Li4NdTe3 (space group R-3m) by r2SCAN => atomic volume 25.3 A^3/atom
V₂RbO₄ (space group C2/m) by PBE => atomic volume 14.3 A^3/atom
MoCs₂ICl₅ (space group C2/m) by r2SCAN+U+rVV10 => atomic volume 30.6 A^3/atom
BiRbF₄ (space group I4₁md) by r2SCAN => atomic volume 18.4 A^3/atom
VTiF₆ (space group Fm3̄m) by HSE06 => atomic volume 15.1 A^3/atom
Ga₂SrGe₂ (space group P3̄m1) by r2SCAN => atomic volume 23.2 A^3/atom
rock-salt KI by r2SCAN+U => atomic volume 44.6 A^3/atom; vs observed: volume = 44.09 Å³/atom (diffraction)
Ni₂CdTeO₆ (space group R3) by r2SCAN+U => atomic volume 11.3 A^3/atom
FeCo₃Cs₃O₈ (space group P4̄) by PBE+U => atomic volume 19.6 A^3/atom
LiPaO3 (space group P63/mmc) by r2SCAN => atomic volume 11.9 A^3/atom
BaTiO3 (space group Cmc21) by r2SCAN => atomic volume 13.3 A^3/atom; vs observed: BaTiO3 (R3m): volume = 12.85 Å³/atom (diffraction)
Sn2OTe (space group P21/m) by r2SCAN+rVV10 => atomic volume 24.7 A^3/atom
BaAl2 (space group P4/nmm) by r2SCAN => atomic volume 29.3 A^3/atom
Mn₄F₁₅ (space group P1) by r2SCAN+U => atomic volume 12.4 A^3/atom
Ti₁₀MgH₈ (space group Immm) by PBE => atomic volume 10.7 A^3/atom
TiLi₃Cl₆ (space group C2/m) by r2SCAN => atomic volume 20.3 A^3/atom